Simulation summary

Q: What does GGA-PBEsol give for HfTi2Cr2N5 [R3m, rhombohedral] (-2.4% biaxial strain parallel to (10-10))?
A: The cell volume per atom is 9.1 Å^3/atom.

Q: What does HSE12 give for Mo16AgAu [C2/m, monoclinic] (uniaxially strained by +0.8% along [100])?
A: The theoretical energy band gap is 0.00 eV.

Q: What does r2SCAN+rVV10 give for Ti2ZrSnS8 [P2/m, monoclinic]?
A: The formation energy from the elements is -1.34 eV per atom.

Task: estimate the HSEsol result for Co3Pt3Cu [Cm, monoclinic] (remark: doubtful: the run may have ended in a false, metastable or unconverged electronic or spin state).
Answer: net magnetic moment μ 1.00 μ_B/atom

Q: What does GLLB-SC give for InAl5As3P3 [P3m1, trigonal] (uniaxially strained by -1.5% along [11-20])?
A: The CBM effective mass is 0.34 m0.

Q: What does GGA-PBEsol give for BaBi2O6 [P-31m, trigonal]?
A: The CBM effective mass is 0.44 m0.

Task: estimate the B1WC result for InVO4 [I4_1/a, tetragonal] (shear strain of +4.5% between the [100] and [001] directions).
Answer: theoretical direct gap E_g,dir 3.206 eV

Q: What does PET-OMAD-S (machine-learned potential) give for Pt3AgCd2 [P4/mmm, tetragonal]?
A: The B_0 is 165 GPa.

Q: What does PBEsol+D3(BJ) give for C36H30N4 [P-1]?
A: The cell volume per atom is 9.1 Å^3/atom.
Experimentally, C36H30N4 (P-1) has a volume of 10.29 Å³/atom (296 K, diffraction).

Q: What does MGGAC give for ZrAl3-type MnPd3?
A: The net magnetic moment μ is 1.27 μ_B/atom.

Task: estimate the GGA-PBEsol result for PtCu3Al [Imm2] (+2.25% shear strain between [001] and [100]).
Answer: mean density of states in a window of roughly ±0.2 eV centred on E_F 0.311 states/eV per atom, ΔE vs. the undeformed cell 1.057 meV per atom and stress in shear 1.188 GPa

Task: estimate the r²SCAN result for WFe6Ir [P4/mmm].
Answer: cell volume per atom 12.6 Å^3/atom

Q: What does EAM (force field) give for 4H-Ag [P63/mmc] (-3% uniaxial strain along [0001])?
A: The cell volume per atom is 16.9 Å^3/atom.
As measured, unstrained Ag (P63/mmc) has a volume of 18.04 Å³/atom (diffraction).

Task: estimate the LDA (VWN) result for YCr2Si2 [I4/mmm, tetragonal] (+2% biaxial strain parallel to (001)).
Answer: net magnetic moment μ 0.00 μ_B/atom

Q: What does LDA give for HfAuMn [I4mm, tetragonal] (cell parameters taken from HfPdMn)?
A: The net magnetic moment μ is 0.00 μ_B/atom.

Q: What does SCAN+rVV10 give for RhCo3C [Pm-3m, cubic]?
A: The net magnetic moment μ is 1.28 μ_B/atom.

Q: What does HISS+SOC give for Ag2CdSnSTe3 [Cc, monoclinic] (remark: doubtful: it includes the strain energy of another functional's geometry)?
A: The relative energy taking the Cm atomic ordering with 67% unlike-species pairs as zero is 1.166 meV per atom.

Task: estimate the EAM (force field) result for Au6Cu5 [Immm, orthorhombic].
Answer: cell volume per atom 14.9 Å^3/atom

Task: estimate the HSE result for Li2GeTe3 [P1, triclinic] (remark: doubtful: it includes the strain energy of another functional's geometry).
Answer: formation energy from the elements -0.55 eV per atom

Q: What does WC give for TaW2Mo5 [P42/mmc] (remark: doubtful: it includes the strain energy of another functional's geometry)?
A: The formation energy from the elements is -0.07 eV per atom.

Q: What does LDA (VWN) give for Mn3FeAl4 [P4/mmm, tetragonal]?
A: The net magnetic moment μ is 0.75 μ_B/atom.

Q: What does r²SCAN give for TaP [I4_1md, tetragonal]?
A: The cell volume per atom is 15.7 Å^3/atom.

Q: What does WC give for PtIrNi2Al4 [Pmm2, orthorhombic]?
A: The mean density of states in a window of roughly ±0.2 eV centred on E_F is 0.342 states/eV per atom.

Q: What does vdW-DF2 give for CrIn2Se2S2 [Imma, orthorhombic] (without spin polarization)?
A: The mean density of states in a window of roughly ±0.4 eV centred on E_F is 0.853 states/eV per atom.